First-principles data

With rev-vdW-DF2, we obtain for ZnAs2Cl2 [P-3m1, #164] a calculated smallest direct band-gap energy Eg,dir of 1.11 eV.

Calculations on intermetallic La3Cu3Bi4 [I-43d, #220] with DFT-HSE06 yield a calculated smallest direct band-gap energy Eg,dir of 0.59 eV.

With DFT-HSE06, we obtain for RbScO2 [P63/mmc] a calculated smallest direct band-gap energy Eg,dir of 5.59 eV and a calculated SOC-corrected band gap of 5.08 eV.

Calculations on NaTeO3 [R3] with DFT-HSE06 yield a calculated smallest direct band-gap energy Eg,dir of 2.49 eV.

Calculations on Si3As11 [Pm, #6] with DFT-HSE06 yield a calculated smallest direct band-gap energy Eg,dir of 1.03 eV and a calculated SOC-corrected band gap of 0.90 eV.

With DFT-HSE06, we obtain for zinc cobalt telluride (Zn3CoTe4) [P-43m, #215] a calculated smallest direct band-gap energy Eg,dir of 2.24 eV and a calculated SOC-corrected band gap of 1.97 eV.

With DFT-HSE06, we obtain for Mg4GeTe5 [R-3m, #166] a calculated smallest direct band-gap energy Eg,dir of 1.84 eV and a calculated SOC-corrected band gap of 1.05 eV.

Calculations on hafnium niobium oxide (HfNb4O8) [Cmce, #64] with r²SCANh yield a calculated smallest direct band-gap energy Eg,dir of 1.49 eV, a calculated SOC-corrected band gap of 1.48 eV, a D_calc of 7.11 g/cm³ and a formation energy ΔEcp relative to the most competing phases of 38 meV atom⁻¹.

With DFT-HSE06, we obtain for ordered In0.5Ga0.5F3 [R-3, #148] a calculated smallest direct band-gap energy Eg,dir of 7.04 eV and a calculated SOC-corrected band gap of 6.96 eV.

With DFT-HSE06, we obtain for TlPbTa3TeO10F2 [P212121, #19] a calculated smallest direct band-gap energy Eg,dir of 4.76 eV.

Calculations on α-BiB3O6 [C2, #5] with DFT-HSE06 yield a calculated smallest direct band-gap energy Eg,dir of 5.85 eV.

Experiment gives InS (orthorhombic, Pnnm) a smallest direct gap of 2.58 eV (single crystal, 10 K, optical absorption) and a band gap of 2.11 eV (single crystal, 10 K, optical absorption). With DFT-HSE06, we obtain for indium sulfide (InS) [P-3m1, #164] a calculated smallest direct band-gap energy Eg,dir of 1.54 eV and a calculated SOC-corrected band gap of 1.54 eV.

With DFT-r2SCAN, we obtain for CsAgGe2Cl6 [Pa-3] a calculated smallest direct band-gap energy Eg,dir of 3.29 eV.

Calculations on Cs2Rb3KTa2O8 [R3] with PBE0 yield a calculated smallest direct band-gap energy Eg,dir of 5.67 eV, a D_calc of 4.51 g/cm³ and a formation energy ΔEcp relative to the most competing phases of 19 meV atom⁻¹.

Experiment gives GeSe (Pnma) a smallest direct gap of 1.15 eV (single crystal, room-temperature absorption). Calculations on GeSe [Cmc21, #36] with DFT-HSE06 yield a calculated smallest direct band-gap energy Eg,dir of 1.35 eV.

Calculations on bismuth gallium oxide (BiGaO3) [R3c, #161] with DFT-HSE06 yield a calculated smallest direct band-gap energy Eg,dir of 4.57 eV, a calculated SOC-corrected band gap of 4.03 eV and a D_calc of 8.89 g/cm³.

With DFT-HSE06, we obtain for BaMgSn2Te2O12 [P312, #149] a calculated smallest direct band-gap energy Eg,dir of 4.44 eV.

With DFT-HSE06, we obtain for cesium mercury antimonide (CsHgSb) [I4/mmm, #139] a calculated smallest direct band-gap energy Eg,dir of 1.22 eV and a calculated SOC-corrected band gap of 0.76 eV.

With HSEsol, we obtain for CsGaTe2 [C2/c] a calculated smallest direct band-gap energy Eg,dir of 2.41 eV, a D_calc of 4.77 g/cm³ and a formation energy ΔEcp relative to the most competing phases of 28 meV atom⁻¹.

With DFT-HSE06, we obtain for KNaSi2O5 [P21/c, #14] a calculated smallest direct band-gap energy Eg,dir of 6.51 eV.

Calculations on ordered RbNaSnSbBr0.5Cl0.5 [P-3m1, #164] with HSE06+D3 yield a calculated smallest direct band-gap energy Eg,dir of 1.77 eV, a D_calc of 4.30 g/cm³ and a formation energy ΔEcp relative to the most competing phases of 27 meV atom⁻¹.

With DFT-HSE06, we obtain for Ra4ZrTi2SnO12 [P63mc, #186] a calculated smallest direct band-gap energy Eg,dir of 4.27 eV, a D_calc of 8.08 g/cm³ and a formation energy ΔEcp relative to the most competing phases of -7 meV atom⁻¹.

With DFT-HSE06, we obtain for AlH2SICl2 [P21, #4] a calculated smallest direct band-gap energy Eg,dir of 5.39 eV.

Calculations on Hg2TaNbH2S4 [P-6m2] with DFT-HSE06 yield a calculated smallest direct band-gap energy Eg,dir of 0.64 eV.